## rocksalt InN (Fm-3m), compare: structure
DFT-PBEsol results
V_0 (PBEsol): 12.54 Å^3/atom
PBEsol formation energy: 0.167 eV atom⁻¹
measured: InN (P63mc): volume = 15.39 Å³/atom (diffraction), formation enthalpy = -4.2 kcal/mol (298 K)

## orthorhombic PbLuO2F (Pnma), compare: mixture
DFT-PBEsol results
V_0 (PBEsol): 15.74 Å^3/atom
PBEsol formation energy: -2.724 eV atom⁻¹

## LaCo3Ni2 (P6/mmm), compare: mixture
DFT-PBEsol results
V_0 (PBEsol): 13.78 Å^3/atom
PBEsol formation energy: -0.084 eV atom⁻¹
largest atomic magnetic moment calculated with the PBEsol functional: 1.47 μB

## orthorhombic Th7Ni3As14 (Imm2), compare: mixture
DFT-PBEsol results
V_0 (PBEsol): 21.22 Å^3/atom
PBEsol formation energy: -1.001 eV atom⁻¹